When Sr3Nb3Mo4S14F3 (P-6) (temperature: 300) is calculated with HSE, the largest principal value of the lattice thermal conductivity tensor at 300 K (HSE06, phonon BTE) is 3.64 W m-1 K-1, the average isotopically pure lattice thermal conductivity at 300 K (BTE, HSE06) is 2.63 W m-1 K-1, the HSE06-BTE ratio of four-phonon to total scattering for heat-conducting modes at T = 300 K is 18.7 %, the phonon mean free path at 50% cumulative lattice thermal conductivity at 300 K (BTE, HSE06) is 10.2 nm, the aa component of the lattice thermal conductivity tensor at 300 K (phonon Boltzmann equation, DFT-HSE06) is 3.64 W m-1 K-1 and the κL along b at 300 K (BTE, HSE06) is 3.64 W m-1 K-1. When cubic MnRh2O4 (Fd-3m) (temperature: 300) is calculated with HSE (remark: without scattering by spins), the largest principal value of the lattice thermal conductivity tensor at 300 K (HSE06, phonon BTE) is 54.76 W m-1 K-1, the average isotopically pure lattice thermal conductivity at 300 K (BTE, HSE06) is 55.21 W m-1 K-1, the aa component of the lattice thermal conductivity tensor at 300 K (phonon Boltzmann equation, DFT-HSE06) is 54.76 W m-1 K-1, the κL along b at 300 K (BTE, HSE06) is 54.76 W m-1 K-1 and the BTE-predicted c-direction phonon thermal conductivity κph at 300 K in HSE06 is 54.76 W m-1 K-1. We ran HSE on ScAlO3 (R3m) (temperature: 300) and found that its largest principal value of the lattice thermal conductivity tensor at 300 K (HSE06, phonon BTE) is 23.39 W m-1 K-1, its average isotopically pure lattice thermal conductivity at 300 K (BTE, HSE06) is 21.97 W m-1 K-1, its HSE06-BTE ratio of four-phonon to total scattering for heat-conducting modes at T = 300 K is 4.0 %, its phonon mean free path at 50% cumulative lattice thermal conductivity at 300 K (BTE, HSE06) is 55.9 nm, its aa component of the lattice thermal conductivity tensor at 300 K (phonon Boltzmann equation, DFT-HSE06) is 23.39 W m-1 K-1 and its κL along b at 300 K (BTE, HSE06) is 23.39 W m-1 K-1. When ZnGa2GeN4 (I-4) (temperature: 300) is calculated with HSE, the largest principal value of the lattice thermal conductivity tensor at 300 K (HSE06, phonon BTE) is 89.49 W m-1 K-1, the average isotopically pure lattice thermal conductivity at 300 K (BTE, HSE06) is 99.72 W m-1 K-1, the HSE06-BTE ratio of four-phonon to total scattering for heat-conducting modes at T = 300 K is 3.0 %, the phonon mean free path at 50% cumulative lattice thermal conductivity at 300 K (BTE, HSE06) is 363.1 nm, the aa component of the lattice thermal conductivity tensor at 300 K (phonon Boltzmann equation, DFT-HSE06) is 89.49 W m-1 K-1 and the κL along b at 300 K (BTE, HSE06) is 89.49 W m-1 K-1. We ran HSE on zircon-type ScVO4 (I41/amd) (temperature: 300) and found that its largest principal value of the lattice thermal conductivity tensor at 300 K (HSE06, phonon BTE) is 3.60 W m-1 K-1, its average isotopically pure lattice thermal conductivity at 300 K (BTE, HSE06) is 3.57 W m-1 K-1, its HSE06-BTE ratio of four-phonon to total scattering for heat-conducting modes at T = 300 K is 14.8 %, its phonon mean free path at 50% cumulative lattice thermal conductivity at 300 K (BTE, HSE06) is 2.6 nm, its aa component of the lattice thermal conductivity tensor at 300 K (phonon Boltzmann equation, DFT-HSE06) is 3.60 W m-1 K-1 and its κL along b at 300 K (BTE, HSE06) is 3.60 W m-1 K-1. We ran HSE on cubic ordered Mg0.25Zn0.75O (Pm-3m) (temperature: 300) and found that its largest principal value of the lattice thermal conductivity tensor at 300 K (HSE06, phonon BTE) is 12.43 W m-1 K-1, its average isotopically pure lattice thermal conductivity at 300 K (BTE, HSE06) is 12.58 W m-1 K-1, its HSE06-BTE ratio of four-phonon to total scattering for heat-conducting modes at T = 300 K is 14.0 %, its phonon mean free path at 50% cumulative lattice thermal conductivity at 300 K (BTE, HSE06) is 176.5 nm, its aa component of the lattice thermal conductivity tensor at 300 K (phonon Boltzmann equation, DFT-HSE06) is 12.43 W m-1 K-1 and its κL along b at 300 K (BTE, HSE06) is 12.43 W m-1 K-1. We ran HSE on triclinic Ba3Al6Si2O16 (P1) and found that its largest principal value of the lattice thermal conductivity tensor at 300 K (HSE06, phonon BTE) is 2.06 W m-1 K-1. Measurements on NiO (Fm-3m) find a thermal conductivity of 45 W/(m K) (298 K) and a thermal conductivity of 30 W/(m K) (300 K). We ran HSE on NiO (Fm-3m) (temperature: 300) (remark: without scattering by spins) and found that its largest principal value of the lattice thermal conductivity tensor at 300 K (HSE06, phonon BTE) is 39.50 W m-1 K-1, its average isotopically pure lattice thermal conductivity at 300 K (BTE, HSE06) is 40.91 W m-1 K-1, its aa component of the lattice thermal conductivity tensor at 300 K (phonon Boltzmann equation, DFT-HSE06) is 39.50 W m-1 K-1, its κL along b at 300 K (BTE, HSE06) is 39.50 W m-1 K-1 and its BTE-predicted c-direction phonon thermal conductivity κph at 300 K in HSE06 is 39.50 W m-1 K-1. We ran HSE on MgAl2SiP4 (Pmn21) (temperature: 300, grain: 20) and found that its largest principal value of the lattice thermal conductivity tensor at 300 K (HSE06, phonon BTE) is 34.99 W m-1 K-1, its average isotopically pure lattice thermal conductivity at 300 K (BTE, HSE06) is 35.37 W m-1 K-1, its HSE06-BTE ratio of four-phonon to total scattering for heat-conducting modes at T = 300 K is 6.4 %, its phonon mean free path at 50% cumulative lattice thermal conductivity at 300 K (BTE, HSE06) is 263.1 nm, its aa component of the lattice thermal conductivity tensor at 300 K (phonon Boltzmann equation, DFT-HSE06) is 34.61 W m-1 K-1 and its κL along b at 300 K (BTE, HSE06) is 34.70 W m-1 K-1. We ran HSE on orthorhombic CaPdO3 (Cmcm) (temperature: 300) and found that its largest principal value of the lattice thermal conductivity tensor at 300 K (HSE06, phonon BTE) is 41.11 W m-1 K-1, its average isotopically pure lattice thermal conductivity at 300 K (BTE, HSE06) is 25.66 W m-1 K-1, its HSE06-BTE ratio of four-phonon to total scattering for heat-conducting modes at T = 300 K is 5.0 %, its phonon mean free path at 50% cumulative lattice thermal conductivity at 300 K (BTE, HSE06) is 34.5 nm, its aa component of the lattice thermal conductivity tensor at 300 K (phonon Boltzmann equation, DFT-HSE06) is 41.11 W m-1 K-1 and its κL along b at 300 K (BTE, HSE06) is 12.16 W m-1 K-1. We ran HSE on alpha-CsSb (temperature: 300) and found that its largest principal value of the lattice thermal conductivity tensor at 300 K (HSE06, phonon BTE) is 0.37 W m-1 K-1, its average isotopically pure lattice thermal conductivity at 300 K (BTE, HSE06) is 0.25 W m-1 K-1, its HSE06-BTE ratio of four-phonon to total scattering for heat-conducting modes at T = 300 K is 16.0 %, its phonon mean free path at 50% cumulative lattice thermal conductivity at 300 K (BTE, HSE06) is 4.7 nm, its aa component of the lattice thermal conductivity tensor at 300 K (phonon Boltzmann equation, DFT-HSE06) is 0.18 W m-1 K-1 and its κL along b at 300 K (BTE, HSE06) is 0.37 W m-1 K-1. Measurements on GeO2 (P42/mnm) find a thermal conductivity of 52.9 W/(m K) (film, 1100 nm, along c, 300 K, time-domain thermoreflectance). We ran HSE on monoclinic GeO2 (C2/m) (temperature: 300) and found that its largest principal value of the lattice thermal conductivity tensor at 300 K (HSE06, phonon BTE) is 47.17 W m-1 K-1, its average isotopically pure lattice thermal conductivity at 300 K (BTE, HSE06) is 31.18 W m-1 K-1, its HSE06-BTE ratio of four-phonon to total scattering for heat-conducting modes at T = 300 K is 2.8 %, its phonon mean free path at 50% cumulative lattice thermal conductivity at 300 K (BTE, HSE06) is 74.3 nm, its aa component of the lattice thermal conductivity tensor at 300 K (phonon Boltzmann equation, DFT-HSE06) is 18.77 W m-1 K-1 and its κL along b at 300 K (BTE, HSE06) is 47.17 W m-1 K-1. When hexagonal Zn2Mo3O8 (P6_3mc) (temperature: 300) is calculated with HSE, the largest principal value of the lattice thermal conductivity tensor at 300 K (HSE06, phonon BTE) is 11.38 W m-1 K-1, the average isotopically pure lattice thermal conductivity at 300 K (BTE, HSE06) is 10.11 W m-1 K-1, the HSE06-BTE ratio of four-phonon to total scattering for heat-conducting modes at T = 300 K is 5.0 %, the phonon mean free path at 50% cumulative lattice thermal conductivity at 300 K (BTE, HSE06) is 71.9 nm, the aa component of the lattice thermal conductivity tensor at 300 K (phonon Boltzmann equation, DFT-HSE06) is 11.38 W m-1 K-1 and the κL along b at 300 K (BTE, HSE06) is 11.38 W m-1 K-1. We ran HSE on tetragonal ordered Sn0.25Ge0.5Si0.25 (I-42d) and found that its largest principal value of the lattice thermal conductivity tensor at 300 K (HSE06, phonon BTE) is 31.46 W m-1 K-1. Experimentally, Al2SiO5 (sillimanite, Pnma) has a thermal conductivity of 9.09 W/(m K) (polycrystal, 298 K). When tetragonal Al2SiO5 (I4_1/amd) (temperature: 300) is calculated with HSE, the largest principal value of the lattice thermal conductivity tensor at 300 K (HSE06, phonon BTE) is 22.48 W m-1 K-1, the average isotopically pure lattice thermal conductivity at 300 K (BTE, HSE06) is 18.05 W m-1 K-1, the HSE06-BTE ratio of four-phonon to total scattering for heat-conducting modes at T = 300 K is 7.3 %, the phonon mean free path at 50% cumulative lattice thermal conductivity at 300 K (BTE, HSE06) is 28.0 nm, the aa component of the lattice thermal conductivity tensor at 300 K (phonon Boltzmann equation, DFT-HSE06) is 22.48 W m-1 K-1 and the κL along b at 300 K (BTE, HSE06) is 22.48 W m-1 K-1. When tetragonal GaSbO4 (P-42_1m) (temperature: 300) is calculated with HSE, the largest principal value of the lattice thermal conductivity tensor at 300 K (HSE06, phonon BTE) is 26.68 W m-1 K-1, the average isotopically pure lattice thermal conductivity at 300 K (BTE, HSE06) is 24.88 W m-1 K-1, the HSE06-BTE ratio of four-phonon to total scattering for heat-conducting modes at T = 300 K is 3.2 %, the phonon mean free path at 50% cumulative lattice thermal conductivity at 300 K (BTE, HSE06) is 64.1 nm, the aa component of the lattice thermal conductivity tensor at 300 K (phonon Boltzmann equation, DFT-HSE06) is 23.54 W m-1 K-1 and the κL along b at 300 K (BTE, HSE06) is 23.54 W m-1 K-1. We ran HSE on orthorhombic Mg2NbO2F3 (Pmn2_1) (temperature: 300) and found that its largest principal value of the lattice thermal conductivity tensor at 300 K (HSE06, phonon BTE) is 19.27 W m-1 K-1, its average isotopically pure lattice thermal conductivity at 300 K (BTE, HSE06) is 10.63 W m-1 K-1, its HSE06-BTE ratio of four-phonon to total scattering for heat-conducting modes at T = 300 K is 5.9 %, its phonon mean free path at 50% cumulative lattice thermal conductivity at 300 K (BTE, HSE06) is 22.0 nm, its aa component of the lattice thermal conductivity tensor at 300 K (phonon Boltzmann equation, DFT-HSE06) is 19.27 W m-1 K-1 and its κL along b at 300 K (BTE, HSE06) is 2.37 W m-1 K-1. When tetragonal ZnGa2SnN4 (I-42m) (temperature: 300) is calculated with HSE, the largest principal value of the lattice thermal conductivity tensor at 300 K (HSE06, phonon BTE) is 76.35 W m-1 K-1, the average isotopically pure lattice thermal conductivity at 300 K (BTE, HSE06) is 88.81 W m-1 K-1, the HSE06-BTE ratio of four-phonon to total scattering for heat-conducting modes at T = 300 K is 3.9 %, the phonon mean free path at 50% cumulative lattice thermal conductivity at 300 K (BTE, HSE06) is 266.6 nm, the aa component of the lattice thermal conductivity tensor at 300 K (phonon Boltzmann equation, DFT-HSE06) is 76.35 W m-1 K-1 and the κL along b at 300 K (BTE, HSE06) is 76.35 W m-1 K-1. When Ba2TaVO6 (I4/mmm) (temperature: 300, grain: 50) is calculated with HSE (remark: without scattering by spins), the largest principal value of the lattice thermal conductivity tensor at 300 K (HSE06, phonon BTE) is 8.11 W m-1 K-1, the average isotopically pure lattice thermal conductivity at 300 K (BTE, HSE06) is 7.59 W m-1 K-1, the aa component of the lattice thermal conductivity tensor at 300 K (phonon Boltzmann equation, DFT-HSE06) is 8.11 W m-1 K-1, the κL along b at 300 K (BTE, HSE06) is 8.11 W m-1 K-1 and the BTE-predicted c-direction phonon thermal conductivity κph at 300 K in HSE06 is 6.48 W m-1 K-1. We ran HSE on monoclinic Ga4TiO8 (C2/m) and found that its largest principal value of the lattice thermal conductivity tensor at 300 K (HSE06, phonon BTE) is 17.26 W m-1 K-1. We ran HSE on rhombohedral Zn2SiS2 (R3m) (temperature: 300) and found that its largest principal value of the lattice thermal conductivity tensor at 300 K (HSE06, phonon BTE) is 22.00 W m-1 K-1, its average isotopically pure lattice thermal conductivity at 300 K (BTE, HSE06) is 21.73 W m-1 K-1, its HSE06-BTE ratio of four-phonon to total scattering for heat-conducting modes at T = 300 K is 11.7 %, its phonon mean free path at 50% cumulative lattice thermal conductivity at 300 K (BTE, HSE06) is 338.1 nm, its aa component of the lattice thermal conductivity tensor at 300 K (phonon Boltzmann equation, DFT-HSE06) is 22.00 W m-1 K-1 and its κL along b at 300 K (BTE, HSE06) is 22.00 W m-1 K-1. When trigonal Pt2SiS6 (P-31m) (temperature: 300) is calculated with HSE06+D3, the largest principal value of the lattice thermal conductivity tensor at 300 K (HSE06, phonon BTE) is 69.39 W m-1 K-1, the average isotopically pure lattice thermal conductivity at 300 K (BTE, HSE06) is 49.46 W m-1 K-1, the HSE06-BTE ratio of four-phonon to total scattering for heat-conducting modes at T = 300 K is 3.0 %, the phonon mean free path at 50% cumulative lattice thermal conductivity at 300 K (BTE, HSE06) is 160.8 nm, the aa component of the lattice thermal conductivity tensor at 300 K (phonon Boltzmann equation, DFT-HSE06) is 69.39 W m-1 K-1 and the κL along b at 300 K (BTE, HSE06) is 69.39 W m-1 K-1. We ran HSE on tetragonal BeGeN2 (P-4m2) (temperature: 300) and found that its largest principal value of the lattice thermal conductivity tensor at 300 K (HSE06, phonon BTE) is 146.91 W m-1 K-1, its average isotopically pure lattice thermal conductivity at 300 K (BTE, HSE06) is 168.84 W m-1 K-1, its HSE06-BTE ratio of four-phonon to total scattering for heat-conducting modes at T = 300 K is 1.0 %, its phonon mean free path at 50% cumulative lattice thermal conductivity at 300 K (BTE, HSE06) is 143.9 nm, its aa component of the lattice thermal conductivity tensor at 300 K (phonon Boltzmann equation, DFT-HSE06) is 146.91 W m-1 K-1 and its κL along b at 300 K (BTE, HSE06) is 146.91 W m-1 K-1. We ran HSE on delafossite CuGaO2 (R-3m) (temperature: 300) and found that its largest principal value of the lattice thermal conductivity tensor at 300 K (HSE06, phonon BTE) is 44.54 W m-1 K-1, its average isotopically pure lattice thermal conductivity at 300 K (BTE, HSE06) is 31.46 W m-1 K-1, its HSE06-BTE ratio of four-phonon to total scattering for heat-conducting modes at T = 300 K is 9.0 %, its phonon mean free path at 50% cumulative lattice thermal conductivity at 300 K (BTE, HSE06) is 148.8 nm, its aa component of the lattice thermal conductivity tensor at 300 K (phonon Boltzmann equation, DFT-HSE06) is 24.13 W m-1 K-1 and its κL along b at 300 K (BTE, HSE06) is 24.13 W m-1 K-1.